Computed values

CoNiO2 (space group P2/m)
functional: PBE
lattice constant a: 3.032 Å
lattice constant b: 2.896 Å
lattice constant c: 4.253 Å
density: 6.654 g/cm³
mean distance to the nearest neighbour: 2.096 Å
β of the conventional cell: 90.13 °

Pb2SnTiO6 (space group P4mm), (001)-plane biaxial strain: -2%
functional: r2SCAN
energy relative to the unstrained cell: 7.218 meV/atom
mean in-plane stress, positive in tension: -3.605 GPa

Pb2ZrTiO6 (space group Pmm2)
functional: r2SCAN+rVV10
remark: doubtful: it includes the strain energy of another functional's geometry
formation energy: -2.72 eV/atom

NbPdSi2 (space group Pmma)
functional: PET-OMat-S (machine-learned potential)
bulk modulus: 134 GPa

HfSnSiGeO8 (space group Cm)
functional: PBE
theoretical smallest direct gap: 2.757 eV

MgHgSe2 (space group R3m)
functional: LDA
lattice constant a: 4.254 Å
lattice constant c: 20.49 Å
density: 5.941 g/cm³
mean distance to the nearest neighbour: 2.573 Å
shortest distance from Hg to its first shell of neighbours: 2.624 Å
longest distance from Hg to its first shell of neighbours: 2.635 Å

HfWC2 (space group R-3m), +1% uniaxial strain along [1-100]
functional: PBE
volume: 11.4 Å³/atom

LaZn3Si2 (space group P6/mmm)
functional: LDA (VWN)
density of states within about 0.2 eV of the Fermi level: 0.454 states/eV per atom

CsRbCd2F6 (space group Fm-3m), uniaxial strain ∥ [111]: +1%
functional: PET-OMat-S (machine-learned potential)
volume: 18.7 Å³/atom

Ti3Cu2Al (space group Pmmn), +2.4% strain along [010], no Poisson relaxation
functional: r2SCAN
density of states within about 0.4 eV of the Fermi level: 0.537 states/eV per atom

HfMnGe (space group P-62m)
functional: PBEsol
lattice constant a: 6.536 Å
lattice constant c: 3.767 Å
density: 10.94 g/cm³
mean distance to the nearest neighbour: 2.560 Å
shortest distance from Mn to its first shell of neighbours: 2.450 Å
longest distance from Mn to its first shell of neighbours: 3.023 Å
experiment: a = 6.699, c = 3.803 Å

TlBiSe2 (space group R-3m)
functional: LDA
remark: without LO-TO splitting
highest zone-center phonon: 148 cm-1

Ga3PAsSb (space group P3m1)
functional: PBE
remark: without LO-TO splitting
highest zone-center phonon: 333 cm-1

PbGe (space group P6_3mc), under 4.5 GPa
functional: PBE
volume: 30.0 Å³/atom

PbSb2O6-type SrSb2O6 (space group P-31m), (0001)-plane biaxial strain: -3.6%
functional: PBE
static dielectric constant: 9.0

In2CTe (space group R3m), +1.5% biaxial strain in the (0001) plane
functional: PW91
density of states within about 0.2 eV of the Fermi level: 0.016 states/eV per atom

rock-salt AgBr
functional: PBEsol
shear modulus (Hill average): 10.45 GPa
Young's modulus (Hill average): 29.40 GPa
elastic constant C11: 78.30 GPa
elastic constant C12: 39.50 GPa
elastic constant C44: 6.72 GPa
experiment: shear modulus = 9 GPa (rocksalt), Young's modulus = 24.7 GPa, C11 = 56.3 GPa (rock-salt, single crystal, 300 K), C12 = 33 GPa (rock-salt, single crystal, 300 K), C44 = 7.24 GPa (NaCl type, single crystal, 300 K, adiabatic)

Lu4AlNbO10 (space group Cc), (100)-plane biaxial strain: -1.2%
functional: PBE
longest distance from Nb to its first shell of neighbours: 1.865 Å
strain normal to the (100) plane: 1.034 %

Ga3Al2As4Sb (space group R3m), (0001)-plane biaxial strain: -1.6%
functional: PBEsol
volume: 23.5 Å³/atom

NbCu (space group R-3m)
functional: SevenNet-0 (machine-learned potential)
elastic constant C11: 153.2 GPa
elastic constant C12: 134.8 GPa
elastic constant C13: 105.2 GPa
elastic constant C33: 274.9 GPa
elastic constant C44: 30.42 GPa

HfSeTe (space group P2/m), +2.4% uniaxial strain along [100]
functional: PBE+D3(BJ)
lowest optical phonon at the zone centre (negative if imaginary): -57.64 cm⁻¹

HfCo6Ge6 (space group P6/mmm), uniaxial strain ∥ [11-20]: +2%
functional: PET-OMat-S (machine-learned potential)
volume: 13.3 Å³/atom

Sr4Y2Ni2O9 (space group Fmmm)
functional: r2SCAN
largest spin moment on one atom: 1.420 μB

Ru4Pt2NiAl7 (space group P4mm), under 2 GPa
functional: PET-MAD-S 1.6 (machine-learned potential)
volume: 13.2 Å³/atom

alpha-quartz SiO2, (0001)-plane biaxial strain: +0.75%
functional: PBE
volume: 13.6 Å³/atom
experiment: unstrained SiO2 (P3221): volume = 12.57 Å³/atom (diffraction)

Fe2CoPtNi4 (space group Pmm2)
functional: PBEsol
density of states within about 0.2 eV of the Fermi level: 0.691 states/eV per atom
spin polarisation near the Fermi level: -52.13 %
largest spin moment on one atom: 2.876 μB

La2CoSiO6 (space group P4/mmm)
functional: MACE-MPA-0 (machine-learned potential)
lowest optical phonon at the zone centre (negative if imaginary): -164.7 cm⁻¹

InGaNSb (space group Pmc2_1), uniaxial strain ∥ [001]: +2%
functional: MS2
theoretical band gap: 0.00 eV

TiIrPd2Si4 (space group Pm)
functional: r2SCAN
remark: doubtful: it includes the strain energy of another functional's geometry
formation energy: -0.44 eV/atom

CsLuF4 (space group R-3m)
functional: r2SCAN
remark: doubtful: it includes the strain energy of another functional's geometry
formation energy: -3.86 eV/atom

Sc3AlN4 (space group R-3m), -2% uniaxial strain along [11-20]
functional: PBEsol
energy relative to the unstrained cell: 5.405 meV/atom
uniaxial stress, positive in tension: -8.219 GPa

rutile HfO2 (space group P42/mnm)
functional: PBEsol
static dielectric constant: 26.1
experiment: HfO2 (phase not stated): static permittivity = 25 (gate dielectric)